First-principles data

We ran an estimate of Ce³⁺'s light (r²SCAN+U ΔSCF and a learned potential's force constants) on Gd8Lu4Al17Si3O45N3 in #1 and found that its estimated spectral width of each of the two luminescence bands of trivalent cerium at room temperature is 260 meV.